First-principles data

At the HSE06 level, CSe2 in Pa-3 (at 6 GPa) shows an electron band mass of 1.30 m₀.

According to MACE-MPA-0+D3(BJ) (machine-learned potential), Ag₂CdSnSe₃Te in #8 has a shear modulus (VRH average) of 8.90 GPa, a Hill Young's modulus E_H of 25.00 GPa, a Poisson's ratio (Hill) of 0.405, a longitudinal wave speed c_L in a polycrystal of 3.096 km s⁻¹, a shear sound speed (polycrystalline) of 1.237 km s⁻¹ and a Θ_D (elastic) of 135.9 K.

According to HISS, Mo₆Pt₇ in #166 has an atomic volume of 15.4 A^3/atom.

At the WC level, Ca₃SnSe₄ in #123 shows an atomic volume of 25.7 A^3/atom.

At the LDA level, CdInSbTe in R3m shows a shear modulus (VRH average) of 18.80 GPa, a Hill Young's modulus E_H of 50.03 GPa, a c11 of 77.65 GPa, a c12 of 36.20 GPa, a c13 of 32.59 GPa and a c33 of 85.58 GPa.

According to BEEF-vdW, HfCoPdIn in #216 (remark: doubtful) has a spin polarization P close to the Fermi level of -14.06 % and a largest single-site spin moment (m_max) of 0.716 μ_B.

At the PBEsol level, Y₅CoLi₄ in #123 shows an atomic volume of 23.3 A^3/atom.

According to r²SCAN, V₂PdAsS₄ in #149 has an electronic DOS in a window of about ±0.4 eV centered on the Fermi energy of 0.455 states/eV per atom.

At the EAM (force field) level, TiTa₂W₅ in #6 shows a frequency of the lowest Γ-point optical mode (negative values denote imaginary frequencies) of 99.52 1/cm.

According to TASK, calcium indate in #139 has a hole conductivity effective mass (directional harmonic mean) of 1.706 m₀.

According to r2SCAN+D3(BJ), zirconium molybdate in #12 (uniaxially strained by +1.6% along [001], zero transverse strain) has an average nearest-neighbour interatomic distance of 1.790 angstrom, a shortest bond length from O to its first coordination sphere of 1.717 angstrom and a longest center-to-vertex distance in the O coordination polyhedron of 1.795 angstrom.

According to r2SCAN+D3(BJ), C₁₄H₄S₁₂ in #4 (uniaxial [100] strain of -2.4%) has a computed energy band gap of 1.31 eV.

According to r²SCAN, CrNi₂Al in #123 has an electronic DOS in a window of about ±0.4 eV centered on the Fermi energy of 0.669 states/eV per atom, a spin polarization P close to the Fermi level of 10.23 %, a largest single-site spin moment (m_max) of 3.251 μ_B and a total energy with respect to the Fm3̄m-ordered phase of 60.97 meV atom⁻¹.

At the MACE-MPA-0 (machine-learned potential) level, ScFe₂Ga₄ in #139 (external pressure of 4 GPa) shows an atomic volume of 14.2 A^3/atom.

According to r2SCAN+rVV10, C₂₄H₁₅F₆O₈NS₈ in #2 has an electron band mass of 3.56 m₀.

At the r2SCAN+D3(BJ) level, BiTe in F-43m (remark: doubtful: it includes the strain energy of another functional's geometry) shows a ΔH_f of 0.29 eV atom⁻¹. Measurements on BiTe (P-3m1) find a formation enthalpy of -34 kJ/mol (298 K, EMF of concentration cells).